LDA predicts that In4NP2As [R3m] (remark: doubtful: it includes the strain energy of another functional's geometry) has an enthalpy of formation of -0.04 eV atom⁻¹.
PBE predicts that cubic FeNi2O4 [Fd-3m] (ε_biax = -0.8% in the (001) plane) (remark: doubtful) has a computed band gap of 0.00 eV.
r2SCAN gives simple cubic As a V/N of 19.7 A^3/atom. Experimentally, As (R-3m) has a volume of 21.30 Å³/atom (4 K, diffraction).
PBEsol predicts that SnSi7C4Ge4 [P3m1] (at 20 GPa) (remark: doubtful: the cells may differ in a second way, such as a distortion that only some of them made, so their differences needn't come from the stated change) has a V/N of 13.0 A^3/atom.
r2SCAN gives orthorhombic KFeRuF6 [Imma] a magnetization M of 0.56 Bohr magnetons per atom.
PBEsol gives InAl5As6 [Pmm2] a calculated density of 4.081 g/cm3, a mean nearest-neighbour (NN) spacing of 2.470 angstrom, a lattice parameter a of 4.063 angstrom, a b of 12.21 angstrom, a c-axis length of 5.737 angstrom and a ⟨d⟩ from the In site to its 4 NNs of 2.608 angstrom.
HSE06 predicts that trigonal Ge2SbScS5 [P3m1] has a computed minimum vertical band gap of 1.089 eV.
B3LYP gives orthorhombic Ba2ScTaO6 [Pmm2] a computed minimum vertical band gap of 2.941 eV. In the lab, Ba2ScTaO6 (Fm-3m) shows a band gap of 4.66 eV (powder, diffuse reflectance).